Simulation summary

When Sr2AgP (R-3m, rhombohedral) is calculated with TPSSh, the calculated band gap E_g is 1.07 eV.
When Mn3HgTe4 (P1, triclinic) (+3% uniaxial deformation along [010], cell otherwise fixed) is calculated with DFT-HSE06, the calculated band gap E_g is 1.83 eV.
We ran DFT-HSE06 on CaPd2PSi (I4mm, tetragonal) (in the unit cell of CaPd2PAs) and found that its calculated band gap E_g is 0.00 eV.
We ran WC on MgGa2GeN4 (I-42m, tetragonal) (in the unit cell of MgGa2SnN4) and found that its calculated band gap E_g is 1.45 eV.
When Ga3PAsSb (P3m1) (on the lattice of In3PAsSb) is calculated with HISS, the calculated band gap E_g is 0.00 eV.
When Ta2WCN2 (Pm, monoclinic) is calculated with AM05, the calculated band gap E_g is 0.00 eV.
When Al2NP (P3m1, trigonal) (pressure: 2.5 GPa) is calculated with r2SCANh, the calculated band gap E_g is 0.50 eV.
We ran vdW-DF-cx on Ga5N2As3 (R3m, rhombohedral) (in the unit cell of Ga5N2P3) and found that its calculated band gap E_g is 0.00 eV.
We ran DFT-HSE06 on Au2CdSiSeTe3 (Cm, monoclinic) and found that its calculated band gap E_g is 0.51 eV.
When HfZrO4 (hafnium zirconate) (Pmn2_1, orthorhombic) ([100] axis strained uniaxially by +3%) is calculated with DFT-PBEsol, the calculated band gap E_g is 3.36 eV.
When TaNb2Au3 (P4/mmm) is calculated with DFT-PBEsol, the calculated band gap E_g is 0.00 eV.
When BaHfN2 (P4/nmm) is calculated with RS-DDH, the calculated band gap E_g is 2.40 eV. In experiments on it, the band gap is 2.17 eV (polycrystal, optical absorption edge).
We ran HISS on KSrTlCl6 (P312, trigonal) and found that its calculated band gap E_g is 4.29 eV.
We ran rMS-RPBEl on Fe3Si (triiron silicide) (Fm-3m, cubic) ([110] axis strained uniaxially by -2.4%) and found that its calculated band gap E_g is 0.00 eV. In experiments on unstrained Fe3Si (Fm-3m), the band gap is 0 eV (metallic, no gap).
We ran DFT-HSE06 on CsRb3TeHI (Imm2, orthorhombic) (under +4.5% shear between [100] and [010]) and found that its calculated band gap E_g is 2.84 eV.
When In3AlS6 (Cm) (on the lattice of In3AlSe6) is calculated with DFT (LDA), the calculated band gap E_g is 0.55 eV.
We ran BEEF-vdW on CaNi3ZnAl (P2/m, monoclinic) ([100] axis strained uniaxially by -0.5%) and found that its calculated band gap E_g is 0.00 eV.
When ScTiRu (P-62m, hexagonal) is calculated with DFT-HSE06, the calculated band gap E_g is 0.00 eV.
We ran r2SCAN+rVV10 on Sc2Ti2O7 (C2/m) (on the lattice of Sc2Si2O7) and found that its calculated band gap E_g is 4.18 eV.
We ran DFT-HSE06 on BaHfBi2 (R-3m, rhombohedral) (+2% equibiaxial strain in (0001), other strain components zero) and found that its calculated band gap E_g is 0.00 eV.
We ran DFT-HSE06 on PbSnSe2 (R3m, rhombohedral) and found that its calculated band gap E_g is 0.87 eV.
When BaPtSnSi2 (I4mm, tetragonal) is calculated with optB86b-vdW, the calculated band gap E_g is 0.00 eV.
When Ni3Sn4 (C2/m) (+1.2% shear strain between [010] and [100]) is calculated with DFT-PBEsol, the calculated band gap E_g is 0.00 eV. As measured, unstrained Ni3Sn4 (C2/m) has a band gap of 0 eV (metallic, no gap).
When CsIBr2 (cesium dibromoiodate(I)) (P6_3/mmc, hexagonal) is calculated with DD-RSH-CAM, the calculated band gap E_g is 5.20 eV.